Calculations on CdZnS2 [P3m1] with Stillinger-Weber (force field) yield a V/N of 22.1 Å^3/atom.
Calculations on tetragonal ordered Sc$_{0.5}$Ga$_{0.5}$N [P4/mmm] with SevenNet-l3i5 (machine-learned potential) yield a V/N of 10.8 Å^3/atom.
With CHGNet 0.3.0 (machine-learned potential), we obtain for monoclinic CSi$_{2}$ [C2/m] (biaxially strained by -2.4% in the (100) plane) a V/N of 12.9 Å^3/atom.
With PET-OMat-S (machine-learned potential), we obtain for tetragonal Ti$_{2}$BiLuO$_{6}$ [P4/mmm] (at 6 gigapascals) a V/N of 11.7 Å^3/atom.
With rev-vdW-DF2, we obtain for tetragonal RuBiO$_{3}$ [P4mm] a V/N of 12.8 Å^3/atom.
With PBE+D3, we obtain for trigonal selenium [P3$_{1}$21] a V/N of 26.6 Å^3/atom. Experiment gives Se (P3121) a volume of 27.26 Å³/atom (diffraction).
Calculations on cubic lanthanum disilicate [Fd$\bar{3}$m] ([001] axis strained uniaxially by -0.8%) with PBE yield a V/N of 11.6 Å^3/atom. In experiments on unstrained La2Si2O7 (P-1), the volume is 13.17 Å³/atom (diffraction).
Calculations on trigonal RuW$_{3}$N$_{4}$ [P3m1] with PBE yield a V/N of 11.8 Å^3/atom.